Computed values

* Ag2MgTe2 (space group P-3m1, trigonal): HSE06 with spin-orbit coupling Eg,dir − Eg (HSE06+SOC) 0.06 eV, HSE06 band gap reduction due to spin-orbit coupling 0.20 eV
* BaHf2Sn4 (space group I4/mmm): r2SCAN formation energy per atom -0.28 eV/atom
* Ag4Sn (space group R-3m, rhombohedral): r²SCAN+rVV10 bulk modulus K 91 GPa
* Cd3Te2S (space group P3m1, trigonal): AMSET without the carriers' screening of phonons (r²SCAN's bands fitted to HSE06's, with spin-orbit coupling) relative contribution of polar optical phonons to electron scattering in the pure crystal at 600 K 97 %, n-type power factor anisotropy at 600 K (AMSET, best-axis peak over worst-axis value at the same doping) 1.1, n-type PF_max at 600 K (AMSET, best axis) 4.0 μW/(cm K²), electron conductivity σn at 600 K (10¹⁹ electrons/cm³, AMSET) 162 S/cm, electron mobility at n = 10¹⁹ cm⁻³ and 600 K (AMSET) 101 cm2/V·s
* Ti4V5MnFe14Si8 (space group F-43m, cubic), double counting: fixed, bands: r2scan, kelvin: 600: r²SCAN+DMFT at 600 K with a fixed double counting sensitivity of the electrical resistivity to a factor-of-ten decrease in the assumed scattering rate 59 %
* scheelite-type sodium bismuth tungstate (space group I-4, tetragonal): r²SCAN+rVV10 net magnetization 0.00 μB/atom
* R-Nb2O5 (space group C2/m): r2SCAN formation energy per atom -2.88 eV/atom; vs observed: Nb2O5 (phase not stated): formation enthalpy = -454 kcal/mol (298 K)
* Ta3Re (space group Immm, orthorhombic), (1 1 0) facet: r2SCAN surface energy σ 3.30 J/m2
* ordered AlSb0.25As0.75 (space group P-43m, cubic), (3 1 1) facet: r²SCAN+rVV10 surface energy σ 1.09 J/m2
* ordered BeTe0.5Se0.5 (space group P-4m2, tetragonal): HSEsol mean atomic volume 19.3 Å^3/atom
* MnFe2Rh3 (space group P-3m1): r2SCAN modulus of rigidity 109 GPa, Young's modulus 277 GPa
* Ac3BiFe4O12 (space group R3, rhombohedral): r²SCAN+U ρ_calc 8.59 g cm⁻³, energy above the convex hull of competing phases 17 meV per atom
* Al4Si (space group R-3m): r²SCAN, from the Fermi surface mean free-carrier plasma frequency ωpl 11.09 eV
* BeAl4S7 (space group C2/m, monoclinic): r2SCAN bulk modulus K 83 GPa
* VSO4 (space group Cmcm), temperature: 300: Boltzmann equation in r²SCAN average frequency-normalised phonon linewidth at room temperature (Boltzmann transport, r2SCAN) 1.11 %, fractional contribution of intermode tunnelling to κph at room temperature from the phonon Boltzmann equation in r2SCAN 1.98 %
* MgNb2O6 (space group Pbcn): r²SCAN, quasi-harmonic to first order r²SCAN linear thermal expansion coefficient αc at room temperature 5.8 ×10⁻⁶ K⁻¹
* Sn7Ir3O20 (space group Cmmm, orthorhombic), temperature: 300: Boltzmann equation in r²SCAN average frequency-normalised phonon linewidth at room temperature (Boltzmann transport, r2SCAN) 0.67 %, fractional contribution of intermode tunnelling to κph at room temperature from the phonon Boltzmann equation in r2SCAN 2.81 %
* KSn2Br5 (space group I4/mcm), (102) surface: r²SCAN+rVV10 surface energy σ 0.20 J/m2
* ErNbRuOs (space group F-43m, cubic): r2SCAN formation energy per atom -0.37 eV/atom
* iron(II,III) oxide (Fe3O4) (space group P41, tetragonal): r²SCAN+U modulus of rigidity 68 GPa, Young's modulus 183 GPa; vs observed: Fe3O4 (magnetite, Fd-3m): Young's modulus = 230.3 GPa (298 K, average value); Fe3O4 (magnetite, inverse spinel, Fd-3m): shear modulus = 60.3 GPa (single crystal, VRH average from single-crystal constants, GHz ultrasonic interferometry)
* Al5BO5 (space group P3, trigonal), (11-22) facet: r2SCAN (remark: may be polar) surface energy σ 1.65 J/m2
* AgScSe2 (space group R-3m, rhombohedral): r2SCAN modulus of rigidity 17 GPa, Young's modulus 47 GPa
* ordered Na0.25Li2.75P (space group Pm-3m, cubic), temperature: 1000: PET-MAD corrected by r²SCAN+rVV10, by classical dynamics at 300 K coefficient of linear thermal expansion (CLTE) at room temperature from MD simulations using a DFT-corrected machine-learning potential 41.4 ×10⁻⁶ K⁻¹
* γ-samarium metaborate, temperature: 300: r2SCAN r2SCAN Boltzmann-transport lattice thermal conductivity κl along the best-conducting direction at room temperature 9.46 W/(m·K), average lattice thermal conductivity κL at room temperature without isotope scattering (Boltzmann transport equation, r2SCAN) 7.66 W/(m·K), four-phonon scattering fraction for heat-carrying modes at room temperature from the Boltzmann transport equation with r2SCAN 3.7 %, r2SCAN BTE mean free path Λ50 at 50% thermal conductivity accumulation at room temperature 27.5 nm, a-axis lattice thermal conductivity at room temperature (r2SCAN, phonon BTE) 5.61 W/(m·K), κ_lat,b (300 K, BTE, r2SCAN) 6.86 W/(m·K)
* Y4SiSe3 (space group R-3m): PBEsol mean atomic volume 23.5 Å^3/atom
* calcium metavanadate (CaV2O6) (space group Pmn21, orthorhombic), start: r²SCAN, carriers: electrons: G₀W₀@r²SCAN, with spin-orbit coupling where it matters, at 300 K G0W0 electron density-of-states effective mass 2.74 m0
* yttrium sulfide (Y2S3) (space group Pnma, orthorhombic): HSE06+D3 mean atomic volume 20.5 Å^3/atom; vs observed: Y2S3 (P21/m): volume = 23.57 Å³/atom (293 K, diffraction)
* LiVRuGe (space group F-43m, cubic): HSE06 calculated energy band gap 0.93 eV
* ZnSc8Hf7N16 (space group R-3m, rhombohedral): r2SCAN bulk modulus K 238 GPa
* Y2Sc3S6 (space group C2/m, monoclinic): r²SCAN, for the best-conducting or the mean polarisation lowest plasmon energy for the most conductive or the average polarisation 2.08 eV
* NaGaBiSb3 (space group Pnma, orthorhombic): r²SCAN+rVV10 mean atomic volume 30.7 Å^3/atom
* Ba2Pd (space group I41/amd, tetragonal), wavelength: 633, thickness: 10: PBEsol, from the optical spectrum plasma frequency of the Drude term 2.30 eV